Calculated properties

We ran DFT-PBEsol on TiGe [F-43m] and found that its volume is 23.9 Å³ per atom. We ran DFT-PBEsol on Ir4YSrC4 [F222] (external pressure of 8 GPa) and found that its volume is 13.6 Å³ per atom. When ordered Ca0.5Sr0.5O [P4/mmm] is calculated with DFT (LDA), the volume is 16.5 Å³ per atom. When TiNbSr2O6 [P4/mmm] (+3% (110) biaxial strain) is calculated with PET-OMAD-S (machine-learned potential), the volume is 12.9 Å³ per atom. We ran DFT-PBEsol on HgZnMgTe3 [Imm2] and found that its volume is 31.8 Å³ per atom. We ran DFT-PBEsol on NiCo4Fe5 [Cmmm] (+1.6% (001) biaxial strain) and found that its volume is 11.0 Å³ per atom. When InAuLa [P-62m] is calculated with MACE-MPA-0 (machine-learned potential), the volume is 26.0 Å³ per atom. When it is measured, the volume is 24.79 Å³/atom (diffraction). When AlMg [Pm-3m] is calculated with SCAN, the volume is 19.4 Å³ per atom. We ran DFT-r2SCAN on In2GaAlSb4 [P-4m2] (+1% uniaxial strain along [001]) and found that its volume is 32.2 Å³ per atom. We ran PET-OMat-S (machine-learned potential) on W2HfSi6 [C2/m] and found that its volume is 14.5 Å³ per atom. When MoTiN [Fdd2] is calculated with PET-OMat-S (machine-learned potential), the volume is 12.4 Å³ per atom. We ran PBE+U on Co2Na2C3O9 [Amm2] and found that its volume is 13.5 Å³ per atom. When ordered Sn0.5Ge0.5 [Imm2] is calculated with MACE-MPA-0 (machine-learned potential), the volume is 29.1 Å³ per atom. When TaSbO5 [I4mm] is calculated with r²SCAN+rVV10, the volume is 18.3 Å³ per atom. We ran DFT-PBEsol on RhRu [C2] (-1% (010) biaxial strain) and found that its volume is 13.3 Å³ per atom. When ordered ZnS0.5Se0.5 [R3m] (uniaxially strained by +0.8% along [0001]) is calculated with Stillinger-Weber (force field), the volume is 21.5 Å³ per atom. We ran MEAM (force field) on CuNi [P-6m2] (-2% (0001) biaxial strain) and found that its volume is 11.0 Å³ per atom. When ordered In0.5Ga0.5AlO3 [R3] (uniaxially strained by +1.2% along [0001]) is calculated with SevenNet-l3i5 (machine-learned potential), the volume is 10.1 Å³ per atom. When ordered HgS0.6Se0.4 [R3m] is calculated with DFT-PBEsol, the volume is 26.8 Å³ per atom. We ran SevenNet-0 (machine-learned potential) on TiO2(B) [C2/m] and found that its volume is 12.2 Å³ per atom. In the lab, TiO2 (P42/mnm) shows a volume of 10.39 Å³/atom (300 K, diffraction). We ran DFT-PBEsol on AlCoAg [I4mm] (+4.5% (001) biaxial strain) and found that its volume is 13.8 Å³ per atom. We ran GFN1-xTB (tight binding) on Ni2Co2RuSi10 [R-3m] and found that its volume is 14.7 Å³ per atom. We ran DFT-PBEsol on wurtzite GaP [P6_3mc] (uniaxially strained by -1.6% along [0001]) and found that its volume is 19.9 Å³ per atom. Measurements on unstrained GaP (F-43m) find a volume of 20.24 Å³/atom (diffraction). We ran DFT-r2SCAN on ordered Si0.5Ge2.5Sb4 [Pm] and found that its volume is 31.3 Å³ per atom. When Pt3Ni12Al [P4/mmm] is calculated with DFT-PBE, the volume is 11.9 Å³ per atom. We ran MACE-MPA-0 (machine-learned potential) on NiPdGeSi [Pmn2_1] and found that its volume is 14.3 Å³ per atom. We ran DFT-PBEsol on Ni [Fm-3m] (spins alternating (001) planes) and found that its volume is 10.3 Å³ per atom. Experimentally, Ni (Fm-3m) has a volume of 10.94 Å³/atom (293 K, diffraction). We ran DFT-r2SCAN on Al2RuWTi [I4mm] (uniaxially strained by +1% along [100]) and found that its volume is 14.8 Å³ per atom. We ran PET-OMat-S (machine-learned potential) on CoMo2 [Fm-3m] and found that its volume is 15.7 Å³ per atom. We ran DFT-PBEsol on InGaTe3 [C2/m] and found that its volume is 30.5 Å³ per atom. We ran DFT-PBE on SnTiBa2O6 [P4/mmm] (+0.75% (001) biaxial strain) and found that its volume is 14.0 Å³ per atom. We ran LAK on SnGe2 [P-3m1] and found that its volume is 28.6 Å³ per atom.